DFT results

| Crystal | Space group | Case | Theory | Remark | Result | lab value |
|---|---|---|---|---|---|---|
| titanium tungsten vanadium carbide (TiWVC2) | R3m | - | SCAN | - | density of states within about 0.2 eV of the Fermi energy 0.417 states/eV per atom | - |
| intermetallic Co3Pt2Ni3 | P4mm | - | WC | - | density of states within about 0.2 eV of the Fermi energy 1.153 states/eV per atom; spin polarisation in the vicinity of the Fermi level -56.65 %; largest on-site spin moment 1.797 Bohr magnetons | - |
| BaMn2As2 | I4/mmm | +3% biaxial strain in the (110) plane | PBEsol | - | density of states within about 0.2 eV of the Fermi energy 0.175 states/eV per atom; largest on-site spin moment 3.184 Bohr magnetons; E_strain 11.93 meV atom⁻¹; direction-averaged in-plane stress σip (positive for tension) 2.896 GPa | BaMn2As2 (I4/mmm): ordered moment 3.88 μB (for Mn, at 10 K, by neutron diffraction, on a powder) |
| strontium aluminum silicide (SrAl2Si2) | P-3m1 | +2% uniaxial deformation along [0001] | PW91 | - | density of states within about 0.2 eV of the Fermi energy 0.121 states/eV per atom | - |
| niobium sulfide (Nb2S5) | P2/m | - | PBE | - | density of states within about 0.2 eV of the Fermi energy 0.602 states/eV per atom | - |
| WRuP2Br2 | P-6m2 | - | LDA | - | density of states within about 0.2 eV of the Fermi energy 1.202 states/eV per atom | - |
| Ag2SeP | R-3m | under 5 GPa pressure | PBEsol | - | density of states within about 0.2 eV of the Fermi energy 0.474 states/eV per atom; mean Fermi velocity ⟨vF⟩ 7.576 10⁵ m/s | - |
| SnSiGe2 | R3m | +3% biaxial strain in the (0001) plane | PBE | - | density of states within about 0.2 eV of the Fermi energy 0.071 states/eV per atom; E_strain 17.14 meV atom⁻¹; direction-averaged in-plane stress σip (positive for tension) 3.464 GPa | - |
| Sc3Ru2 | P63/m | on the lattice of Lu3Ru2 | PBE | doubtful | density of states within about 0.2 eV of the Fermi energy 0.574 states/eV per atom | - |
| anatase-type iridium dioxide | - | - | r2SCAN+rVV10 | - | density of states within about 0.2 eV of the Fermi energy 0.581 states/eV per atom | - |
| AgGaSSe | P3m1 | on the lattice of InGaSSe | r2SCAN+D3(BJ)-ATM | - | density of states within about 0.2 eV of the Fermi energy 0.683 states/eV per atom | - |
| La2TiBiO6 | P4/mmm | - | PBEsol | - | density of states within about 0.2 eV of the Fermi energy 0.593 states/eV per atom | - |